First-principles data

We ran DFT (PBEsol) on Rb (space group Im-3m) and found that its volume is 85.2 Å3/atom. As measured, it has a volume of 88.37 Å³/atom (77 K, diffraction).
When Sr2HfZrN4 (space group C2/m) (+1.5% uniaxial strain along [100]) is calculated with PET-OMat-S (machine-learned potential), the volume is 14.7 Å3/atom.
When PbCl2 (space group P3m1) is calculated with r2SCAN+rVV10, the volume is 30.3 Å3/atom. When PbCl2 (Pnma) is measured, the volume is 25.91 Å³/atom (diffraction).
When SnWO5 (space group Pmn21) is calculated with PET-MAD-S 1.6 (machine-learned potential), the volume is 14.0 Å3/atom.
We ran PBEsol+D3(BJ) on zinc blende CuCl and found that its volume is 18.1 Å3/atom. Experiment gives it a volume of 19.90 Å³/atom (diffraction).
When Sr2CdAlBi4 (space group I-4m2) is calculated with DFT (PBE), the volume is 31.6 Å3/atom.
When PbZrO3 (space group P4mm) is calculated with DFT (r2SCAN), the volume is 14.6 Å3/atom. In the lab, PbZrO3 (Pbam) shows a volume of 14.25 Å³/atom (300 K, diffraction).
When wurtzite CdTe is calculated with DFT (PBEsol), the volume is 34.4 Å3/atom. Measurements on CdTe (F-43m) find a volume of 34.01 Å³/atom (diffraction).
When ordered YIn0.5Ga0.5O3 (space group P-6m2) is calculated with PET-OMAD-S+D3(BJ) (machine-learned potential), the volume is 13.0 Å3/atom.
When TaSiC2 (space group P3m1) (biaxially strained by +0.5% in the (10-10) plane) is calculated with SevenNet-l3i5 (machine-learned potential), the volume is 12.4 Å3/atom.
We ran SevenNet-0 (machine-learned potential) on PdPtPI (space group P3m1) and found that its volume is 19.9 Å3/atom.
We ran DFT-LDA on TiWN2 (space group R-3m) (at a pressure of 6 GPa) and found that its volume is 9.3 Å3/atom.
We ran MACE-MPA-0 (machine-learned potential) on LiLa2ZnTl2 (space group P-6m2) and found that its volume is 26.1 Å3/atom.
We ran SevenNet-l3i5 (machine-learned potential) on WMoCuAl5 (space group P4/mmm) and found that its volume is 14.7 Å3/atom.
We ran MACE-MPA-0 (machine-learned potential) on Bi2MoO6 (space group Cmce) (at a pressure of 12 GPa) and found that its volume is 12.7 Å3/atom. When Bi2MoO6 (Pca21) at ambient pressure is measured, the volume is 13.64 Å³/atom (diffraction).
We ran DFT (r2SCAN) on rock salt YS (space group Fm-3m) and found that its volume is 21.1 Å3/atom. In the lab, it shows a volume of 20.65 Å³/atom (diffraction).
We ran DFT (PBE) on ordered Sn0.375Si0.125Ge0.5 (space group P3m1) ([0001] axis strained uniaxially by +2%) and found that its volume is 28.2 Å3/atom.
We ran PBEsol+D3(BJ) on Al2Se2ClBr (space group Pmm2) and found that its volume is 21.3 Å3/atom.
We ran CHGNet 0.3.0+D3(BJ) (machine-learned potential) on ordered Ba0.5Sr0.5HfO3 (space group P4/mmm) ([001] axis strained uniaxially by -0.5%) and found that its volume is 14.3 Å3/atom.
We ran SevenNet-l3i5 (machine-learned potential) on Cs2CuInBr6 (space group P4/mmm) and found that its volume is 33.7 Å3/atom.
We ran DFT (PBE) on InBN2 (space group P-4m2) and found that its volume is 10.2 Å3/atom.
We ran DFT (PBEsol) on MgAuGa (space group P-62m) (-1% biaxial strain in the (11-20) plane) and found that its volume is 17.2 Å3/atom. As measured, unstrained MgAuGa (P-62m) has a volume of 17.62 Å³/atom (296 K, diffraction).
When cubic NiO (biaxially strained by +0.8% in the (110) plane) is calculated with MACE-MPA-0 (machine-learned potential) (remark: not the ground state), the volume is 9.7 Å3/atom. In experiments on unstrained NiO (Fm-3m), the volume is 9.12 Å³/atom (diffraction).
When TaIr3O8 (space group Cmmm) is calculated with SevenNet-l3i5 (machine-learned potential), the volume is 11.3 Å3/atom.
When LiNbO3 (space group P4mm) is calculated with revPBE (remark: doubtful: it relaxed to a cell whose proportions differ from the given one's by over 8%), the volume is 13.5 Å3/atom. Experiment gives LiNbO3 (R3c) a volume of 10.62 Å³/atom (diffraction).
We ran DFT-LDA on NiAs-type TiAs (biaxially strained by +0.8% in the (0001) plane) and found that its volume is 16.9 Å3/atom.
We ran DFT (PBE) on GaAlO3 (space group P21) ([100] axis strained uniaxially by +0.75%) and found that its volume is 14.2 Å3/atom.
When ordered AlP0.75As0.25 (space group Pmm2) is calculated with DFT-LDA, the volume is 20.7 Å3/atom.
We ran rigid-ion Morse (force field) on MgTiGeO5 (space group Amm2) (biaxially strained by +3% in the (100) plane) and found that its volume is 11.6 Å3/atom.
When MgZnGe2O6 (space group R3) (at 6 GPa) is calculated with rigid-ion Morse (force field), the volume is 9.5 Å3/atom.
When ordered HgSe0.5Te0.5 (space group P3m1) is calculated with PET-OMat-S+D3(BJ) (machine-learned potential), the volume is 32.4 Å3/atom.
We ran MACE-MPA-0 (machine-learned potential) on Mg2ZnO3 (space group P-3m1) and found that its volume is 9.8 Å3/atom.